Simulation summary

Calculations on wurtzite cadmium selenide (space group No. 186) with LDA yield a formation energy of -0.5 eV per atom. When it is measured, the formation enthalpy is -32.6 kcal/mol (300 K).
Calculations on TaNb3N4 (space group P-6m2) (+1.5% uniaxial strain along [0001]) with GGA-PBEsol yield an atomic volume of 11 Å^3/atom.
Calculations on TiPdGe (space group No. 129) with TPSS yield an electronic density of states near the Fermi level (within about 0.2 eV) of 0.804 states/eV per atom.
Calculations on SnO (tin monoxide) (space group No. 31) (+1% uniaxial strain parallel to [001]) with PBE0@PBE yield a calculated Eg (direct) of 3.202 eV. In experiments on unstrained SnO (P4/nmm), the smallest direct gap is 2.27 eV.
With GGA-PBEsol, we obtain for TaNbP2 (space group P3m1) an atomic volume of 19 Å^3/atom.
Calculations on TaNb2V2N5 (space group R3m) with PET-OMAD-S (machine-learned potential) yield a min. optical phonon freq. at Γ (imag. as negative) of 90.92 1/cm.
With HSE03, we obtain for InLi7O4 (space group No. 12) a calculated energy band gap of 1.3 eV.
With PW91, we obtain for rock-salt PbSe (space group Fm-3m) (-0.8% biaxial strain in the (001) plane) a reciprocal of the direction-averaged inverse hole effective mass of 0.117 mₑ, a total energy per atom referenced to zero strain of 1.663 meV/atom and an avg. in-plane stress (+ = tension) of -1.111 GPa. Experiment gives unstrained PbSe (Fm-3m) a hole mass of 0.34 m_e (weighted average).
With LDA, we obtain for LiGaO2 (lithium gallate) (space group No. 99) an atomic volume of 12 Å^3/atom. Measurements on LiGaO2 (Pna21) find a volume of 10.75 Å³/atom (diffraction).
With r2SCAN+rVV10, we obtain for Sn3Zr2TiO9 (space group No. 38) a reciprocal of the direction-averaged inverse hole effective mass of 0.531 mₑ.
With PBE+D3(BJ), we obtain for zinc-blende GaAs (space group F-43m) (-4.5% uniaxial strain along [111]) a total energy per atom referenced to zero strain of 18.84 meV/atom and an applied uniaxial stress (σ > 0 for tension) of -5.751 GPa.
With Stillinger-Weber (force field), we obtain for ordered Cd0.5Zn0.5S (space group No. 115) an atomic volume of 22 Å^3/atom.
Calculations on a free-standing 2D crystal of SrPbPBr with GGA-PBEsol (remark: without LO-TO splitting) yield a highest Γ-point phonon frequency of 277 1/cm.
Calculations on PdNiSi2 (space group Pmn21) (-2.4% biaxial strain in the (010) plane) with GGA-PBEsol yield an atomic volume of 13 Å^3/atom.
With LDA, we obtain for ordered AlAs0.125P0.125Sb0.75 (space group No. 38) ([001]–[100] shear strain: +5.4%) a me* of 0.15 mₑ.
Calculations on Sr4FeMoO8 (space group No. 65) with PBE+U yield a net spin moment of 0.3 μB per atom.
With GGA-PBE, we obtain for ordered Hf0.25Zr0.5Ti0.25O2 (space group No. 6) (+1.2% uniaxial strain parallel to [100]) a me* of 1.24 mₑ.
With GGA-PBE, we obtain for ordered Sn0.5Si0.5O2 (space group No. 31) a longest Si bond length in the first coordination shell of 1.921 Å.
With GGA-PBE, we obtain for SiGe (space group R-3m) (+1% biaxial strain in the (0001) plane) an atomic volume of 22 Å^3/atom.
With GGA-PBEsol, we obtain for ordered Ge0.25Si0.75 (space group No. 8) (-1% equibiaxial strain in (001)) a longest Si bond length in the first coordination shell of 2.406 Å and a relative change in the (001) interplanar spacing of 0.466 %.
With SevenNet-0 (machine-learned potential), we obtain for SnTeO4 (space group No. 65) (remark: without LO-TO splitting) a highest Γ-point phonon frequency of 649 1/cm.
Calculations on Ga3Al3N5As (space group No. 8) (+2% equibiaxial strain in (001)) with GGA-PBE yield a longest Ga bond length in the first coordination shell of 2.083 Å and a relative change in the (001) interplanar spacing of -1.535 %.
Calculations on Cu (copper) (space group No. 225) with GGA-PBE yield an atomic volume of 12 Å^3/atom. In the lab, it shows a volume of 11.50 Å³/atom (diffraction).
With rev-vdW-DF2, we obtain for AgInClBr (space group No. 38) (-1% uniaxial strain parallel to [100]) an atomic volume of 28 Å^3/atom.